{"compound": "Co6In2CN", "space_group": "Fm-3m", "method": "DFT-PBEsol", "formation energy [eV per atom]": -0.09}
{"compound": "Al₆P₂AsSb₃", "space_group": "P3m1", "method": "DFT (r2SCAN)", "remark": "without LO-TO splitting", "highest zone-center phonon [cm⁻¹]": 440}
{"compound": "Ba2CoGe", "space_group": "Cm", "method": "HSEsol", "computed band gap [eV]": 0.00}
{"compound": "HfNbTi2N4", "space_group": "Cmmm", "method": "PET-OMAD-S (machine-learned potential)", "volume [Å³ per atom]": 10.2}
{"compound": "BaIrRhO₆", "space_group": "P312", "system": "+0.5% [0001] uniaxial strain", "method": "hybrid DFT (HSE06)", "energy relative to the unstrained cell [meV/atom]": 0.096, "uniaxial stress, positive in tension [GPa]": 0.426}
{"compound": "Mg2V4CN", "space_group": "P-3m1", "method": "MACE-MPA-0 (machine-learned potential)", "volume [Å³ per atom]": 13.0}
{"compound": "WO₃", "space_group": "P4̄2₁m", "system": "ε_biax = +1.5% in the (001) plane, all other strains zero", "method": "SCAN+rVV10", "energy relative to the unstrained cell [meV/atom]": 5.950, "mean in-plane stress, positive in tension [GPa]": 5.219}
{"compound": "HfTiTaN₃", "space_group": "I4mm", "method": "hybrid DFT (HSE06)", "computed band gap [eV]": 0.00}
{"compound": "Ca3In3S3ICl2", "space_group": "Cm", "method": "DFT (LDA)", "formation energy [eV per atom]": -1.67}
{"compound": "Cu₂PbTe₃", "space_group": "Imm2", "method": "DFT-PBEsol", "lowest optical phonon at the zone centre (negative if imaginary) [cm⁻¹]": 32.62}
{"compound": "Se₂Br", "space_group": "C2/m", "system": "in the Se₂Cl lattice", "method": "PET-MAD-S 1.6+D3(BJ) (machine-learned potential)", "lowest optical phonon at the zone centre (negative if imaginary) [cm⁻¹]": 44.96}
{"compound": "Ba₂SbNbO₆", "space_group": "C2/m", "method": "AM05", "remark": "doubtful", "electron effective mass [electron masses]": 0.48}
{"compound": "HfV₂N", "space_group": "P4/nmm", "method": "DFT-PBEsol", "formation energy [eV per atom]": -0.95}
{"compound": "LaPdCu₂", "space_group": "R3m", "method": "DFT-PBEsol", "elastic constant C13 [GPa]": 60.18, "elastic constant C33 [GPa]": 132.5, "elastic constant C44 [GPa]": 22.39, "Poisson's ratio (Hill average)": 0.353, "longitudinal speed of sound in a polycrystal [km/s]": 3.942, "transverse speed of sound in a polycrystal [km/s]": 1.879}
{"compound": "Zn2Sn", "space_group": "Fm-3m", "method": "DFT (r2SCAN)", "volume [Å³ per atom]": 21.4}
{"compound": "Li2HgGeS2Se2", "space_group": "C2", "method": "DFT (r2SCAN)", "remark": "without LO-TO splitting", "highest zone-center phonon [cm⁻¹]": 386}
{"compound": "AgCNS", "space_group": "R3m", "system": "+1.5% [11̄00] uniaxial strain", "method": "r2SCAN+SOC", "volume [Å³ per atom]": 22.7, "expt.": "unstrained AgCNS (C2/c): volume = 18.00 Å³/atom (293 K, diffraction)"}
{"compound": "Sr₂PtSe", "space_group": "P4/mmm", "method": "DFT-PBEsol", "remark": "doubtful", "hole mass (harmonic mean over directions) [m_e]": 0.297}
{"compound": "Cd4Pb2Se3STe2", "space_group": "C2", "method": "PBE0-1/3", "computed band gap [eV]": 2.66}
{"compound": "ordered In₀.₆Al₀.₄P₀.₈As₀.₂", "space_group": "R3m", "method": "r2SCAN+D4", "remark": "doubtful", "electron effective mass [electron masses]": 0.12}
{"compound": "HfZrSn", "space_group": "I4mm", "system": "on the lattice of HfNbSn", "method": "DFT (r2SCAN)", "mean distance to the nearest neighbour [Å]": 2.975, "mean distance from the Zr site to its 10 nearest neighbours [Å]": 3.018}
{"compound": "Pb₂BiI", "space_group": "R3̄m", "method": "vdW-DF-cx", "computed band gap [eV]": 0.00}
{"compound": "FeCoTe₂", "space_group": "P3̄m1", "method": "DFT (r2SCAN)", "volume [Å³ per atom]": 17.2}
{"compound": "Mn₆SSe₂Te₃", "space_group": "Pm", "method": "AM05", "remark": "not the ground state", "density of states within about 0.4 eV of the Fermi level [states/eV per atom]": 0.567, "spin polarisation near the Fermi level [%]": -70.46, "largest spin moment on one atom [μB]": 4.362}